Simulation summary

Task: estimate the r2SCAN+rVV10+SOC result for the RhSrZn (100) surface [P4/nmm, no. 129] (film thickness 11.2 Å).
Answer: surface energy 1.1 J/m²

Q: What does r2SCAN give for As$_2$BaCu$_2$O$_2$Sr$_3$ [Pm, no. 6]?
A: The mean electron mass is 0.92 electron masses.

Task: estimate the HSE06 result for AsK$_2$Mg$_2$Sb [P4mm, no. 99] (remark: doubtful).
Answer: hole mass (harmonic mean over directions) 0.556 m_e

Q: What does PBEsol give for a neutral aluminum-site vacancy (V$_{Al}$) (9-fold site) in Al$_5$Co [I4/mcm, no. 140] (24-atom supercell)?
A: The density of states within about 0.4 eV of the Fermi level is 0.365 states/eV per atom.

Task: estimate the HSE06 result for CuFe$_4$Hf$_5$ [P4/mmm, no. 123].
Answer: density of states within about 0.2 eV of the Fermi level 0.263 states/eV per atom

Task: estimate the SevenNet-l3i5 (machine-learned potential) result for the rock-salt PbTe (110) surface (film thickness 13.7 Å).
Answer: surface energy 0.3 J/m²

Task: estimate the LDA result for a neutral manganese-site vacancy (V$_{Mn}$) in CoMnP$_6$ [C2/m, no. 12] (32 atoms per supercell, pure elements as reference) (remark: doubtful: it includes the strain energy of another functional's geometry).
Answer: defect formation energy 3.8 eV

Task: estimate the MS-PBEl result for the AsGa$_3$In$_2$P$_4$ (010) surface [Cm, no. 8] (film thickness 8.0 Å).
Answer: theoretical smallest direct gap 1.630 eV

Task: estimate the PBEsol result for Cu$_2$PuSi$_2$ [I4/mmm, no. 139] (remark: not the ground state).
Answer: lattice constant a 3.942 Å and lattice constant c 9.868 Å

Q: What does LDA give for InPd$_3$ [P6$_3$/mmc, no. 194] (remark: doubtful: it includes the strain energy of another functional's geometry)?
A: The energy of formation is -0.4 eV per atom.
In the lab, InPd3 (I4/mmm) shows a formation enthalpy of -212.6 kJ/mol (powder, 320 K, liquid-tin solution calorimetry).

Q: What does r2SCAN+SOC give for a neutral magnesium-site vacancy (V$_{Mg}$) in MgSn$_3$ [I4/mmm, no. 139] (32-atom supercell, Mg-rich conditions) (remark: doubtful)?
A: The defect formation energy is 0.4 eV.

Q: What does r2SCAN give for CdS$_3$SeZn$_3$ [P1, no. 1]?
A: The theoretical band gap is 2.0 eV.

Q: What does PBEsol+DMFT give for zinc on the nickel site (Zn$_{Ni}$) in Cr$_2$NiS$_4$ [I4$_1$/amd, no. 141] (1 out of 4)?
A: The largest lasting moment of a d shell in the paramagnet is 2.807 μB and the largest instantaneous moment of a d shell is 3.115 μB.

Task: estimate the PBEsol+DMFT result for orthorhombic IrV.
Answer: largest lasting moment of a d shell in the paramagnet 0.286 μB, largest instantaneous moment of a d shell 1.839 μB and mass enhancement of the quasiparticles 1.337

Q: What does MS1 give for LaAuSi [Cmcm]?
A: The density of states within about 0.4 eV of the Fermi level is 0.507 states/eV per atom.

Q: What does HSE06 give for a (010) film of As$_2$SSc$_3$ (about 8 Å thick, with aluminum in place of the outermost scandium)?
A: The theoretical band gap is 0.0 eV.